We ran hybrid DFT (HSE06) on BaCdPt (space group #129) (remark: doubtful) and found that its electronic DOS in a window of about ±0.2 eV centered on the Fermi energy is 0.213 states/eV per atom. When C3P2Ta5 (space group #166) (+3% strain along [0001], no Poisson relaxation) is calculated with DFT (r2SCAN), the electronic DOS in a window of about ±0.2 eV centered on the Fermi energy is 0.261 states/eV per atom, the strain energy is 16.03 meV/atom and the σ_uniaxial (tensile > 0) is 12.98 GPa. When PtCu3 (space group Pm-3m) (-1.5% uniaxial strain along [110]) is calculated with DFT (r2SCAN), the electronic DOS in a window of about ±0.2 eV centered on the Fermi energy is 0.426 states/eV per atom, the strain energy is 1.580 meV/atom and the σ_uniaxial (tensile > 0) is -2.815 GPa. We ran DFT (r2SCAN) on O2SSbZr4 (space group #187) (sheared by +2.25% between the [0001] and [1-100] axes) and found that its average nearest-neighbor distance is 2.409 Å, its d_min(Sb–first shell) is 2.927 Å and its maximum distance from Sb to its first-shell neighbors is 3.000 Å. When In7Zn5 (space group #25) is calculated with vdW-DF3-opt1 (remark: doubtful: it includes the strain energy of another functional's geometry), the ΔEf is 0.11 eV/atom. We ran HSE12s on Mo3S8V (space group #194) and found that its electronic DOS in a window of about ±0.4 eV centered on the Fermi energy is 0.256 states/eV per atom. When O6RuSr3 (space group #12) is calculated with DFT (r2SCAN), the mean atomic volume is 14.7 Å^3/atom. When GdIn4La3 (space group #123) is calculated with PET-OMat-S (machine-learned potential), the VRH shear modulus G is 15.00 GPa, the Young's modulus (Voigt–Reuss–Hill average) is 40.75 GPa, the elastic constant C11 is 51.48 GPa, the elastic constant C12 is 45.18 GPa, the elastic constant C13 is 46.05 GPa and the elastic constant C33 is 53.15 GPa. When In2Al6As6BiSb (space group Cm) (+4.5% shear strain between [100] and [010]) is calculated with PBE0-1/3, the calculated minimum vertical band gap is 1.785 eV. We ran TM on Pt4NiGa (space group Cmmm) (spins ferromagnetic) and found that its electronic DOS in a window of about ±0.4 eV centered on the Fermi energy is 0.717 states/eV per atom, its spin polarization near EF is -20.29 % and its highest spin moment of any atom is 0.719 μB. We ran hybrid DFT (HSE06) on BeCd2HgS4 (space group #121) and found that its E_onset (α = 10 μm⁻¹) is 3.523 eV, its R at 589 nm is 18.82 %, its refractive index at a wavelength of 589 nm is 2.532, its extinction coefficient k at 589 nm is 0.003, its refractive index at a wavelength of 193 nm is 2.586 and its extinction coefficient k at 193 nm is 1.224. We ran DFT-LDA on Al6CrHf (space group #123) and found that its magnetization M is 0.16 μB per atom. We ran r2SCAN+D4 on AsO2 (space group Pmna) (at 1.5 GPa) and found that its calculated band gap is 0.00 eV. When ordered AlP0.2As0.8 (space group #166) is calculated with vdW-DF-cx, the electronic DOS in a window of about ±0.2 eV centered on the Fermi energy is 0.347 states/eV per atom. When Ca2N4SrTe (space group #31) is calculated with vdW-DF2, the mean atomic volume is 20.0 Å^3/atom. When B20 CoSi is calculated with N12, the mean atomic volume is 10.8 Å^3/atom. We ran DFT (PBEsol) on N2SeTi2 (space group #194) (keeping the Hf2N2Se lattice) and found that its elastic constant C33 is 93.23 GPa, its elastic constant C44 is 27.98 GPa, its VRH Poisson's ratio is 0.279, its polycrystalline longitudinal elastic wave velocity vl is 4.850 km s⁻¹, its polycrystalline shear wave velocity is 2.687 km s⁻¹ and its Debye temperature (elastic) is 365.0 K. We ran DFT-LDA on Zn2In2S2Se3 (space group P-3m1) (remark: doubtful: the gap is so narrow that the bands may be inverted) and found that its electron band mass is 0.09 m_e. We ran DFT (PBEsol) on AlBiS (space group Cmc21) and found that its calculated band gap is 0.00 eV. We ran DFT-LDA on Cd2Mn2SeTe3 (space group #156) and found that its highest spin moment of any atom is 4.256 μB. We ran DFT-LDA on η-AuSn4 (space group Ccce) (started as Aea2) (remark: doubtful: it includes the strain energy of another functional's geometry) and found that its total-energy difference E − E_Ccce is -0.030 meV/atom. We ran r2SCAN+D3(BJ)-ATM+SOC on Au4Cd3La (space group #123) and found that its electronic DOS in a window of about ±0.2 eV centered on the Fermi energy is 0.409 states/eV per atom. We ran hybrid DFT (HSE06) on In2Ti2O7 (space group C2/m) (+1% biaxial strain in the (001) plane) and found that its calculated band gap is 4.80 eV. We ran DFT (PBEsol) on InPu2Rh2 (space group #127) ([100] axis strained uniaxially by +2.4%) and found that its electronic DOS in a window of about ±0.2 eV centered on the Fermi energy is 2.722 states/eV per atom, its spin polarization near EF is 82.52 %, its highest spin moment of any atom is 4.565 μB, its strain energy is 2.471 meV/atom and its σ_uniaxial (tensile > 0) is 1.657 GPa. We ran hybrid DFT (HSE06) on CoGaNi2 (space group #123) ((001) biaxial strain, ε∥ = -3%, ε⊥ = 0) and found that its magnetization M is 0.68 μB per atom. When Pb4S2SeTe (space group #121) is calculated with DFT (PBEsol), the ΔEf is -0.24 eV/atom. When AsAuO6Sr2 (space group #12) is calculated with HSEsol, the calculated minimum vertical band gap is 3.133 eV and the orientationally averaged effective hole mass (harmonic average) is 3.052 m_e. We ran PET-OMat-S (machine-learned potential) on AsAuSr (space group #194) and found that its VRH shear modulus G is 30.12 GPa, its Young's modulus (Voigt–Reuss–Hill average) is 76.63 GPa, its elastic constant C11 is 126.6 GPa, its elastic constant C12 is 53.56 GPa, its elastic constant C13 is 27.97 GPa and its elastic constant C33 is 67.27 GPa. When Pb2Hf2ZrO8 (space group C2/m) (at 10 GPa) is calculated with DFT (r2SCAN), the orientationally averaged effective hole mass (harmonic average) is 0.751 m_e and the 50th-percentile optical transition energy is 7.791 eV. When B2 NiTi (space group Pm-3m) (at 16 GPa) is calculated with TPSS, the mean atomic volume is 12.2 Å^3/atom. Experiment gives NiTi (P21/m) at ambient pressure a volume of 13.73 Å³/atom (diffraction). We ran hybrid DFT (HSE06) on Ca6IrO (space group #162) and found that its elastic constant C44 is 5.51 GPa, its VRH Poisson's ratio is 0.337, its polycrystalline longitudinal elastic wave velocity vl is 3.417 km s⁻¹, its polycrystalline shear wave velocity is 1.696 km s⁻¹ and its Debye temperature (elastic) is 177.7 K. We ran PET-OMat-S (machine-learned potential) on ordered Mg0.75Hg0.25S (space group #25) and found that its bulk modulus is 53 GPa.